Computed values

niobium phosphide (NbP) (I4_1md), P = 7.5 GPa by DFT (PBE) (remark: without LO-TO splitting) => highest phonon wavenumber at q = 0 (without LO–TO splitting) 399 cm⁻¹; vs experimental value: NbP (I41md) at ambient pressure: highest zone-centre phonon 391 cm⁻¹ (single crystal, Raman at room temperature)
Hf2N2S (P6_3/mmc), -1.5% (0001) biaxial strain by PET-OMat-S (machine-learned potential) => strain-induced change in total energy 8.212 meV per atom, mean biaxial stress (tension positive) -6.290 GPa
chromium tin phosphide (Cr3SnP) (P-42_1m), in the unit cell of Cr3GeP by DFT (PBEsol) => average nearest-neighbour interatomic distance 2.274 Å, avg. NN distance at the Sn site (14 neighbors) 2.844 Å
aluminum indium nitride (Al3InN4) (P-43m) by DFT-LDA => theoretical minimum direct band gap 2.821 eV
molybdenum nitride (MoN) (I4/mmm) by optB88-vdW (remark: doubtful: it includes the strain energy of another functional's geometry) => relative energy vs. the P63mc polymorph 266.6 meV per atom
BaTi2O5 (C2), -1.2% biaxial strain in the (100) plane by PET-OMat-S+D3(BJ) (machine-learned potential) => cell volume per atom 12.7 Å³/atom; vs experimental value: unstrained BaTi2O5 (C2): volume 12.70 Å³/atom (293 K, diffraction)
Sr3W2O9 (R-3c) by DFT-LDA => cell parameter a 9.617 Å, lattice constant c 13.27 Å, density 7.263 g/cm3, average nearest-neighbour interatomic distance 2.046 Å
Ge3N4 (I-43d), -2.25% biaxial strain in (110), no Poisson relaxation by HSE06@PBE => theoretical minimum direct band gap 3.466 eV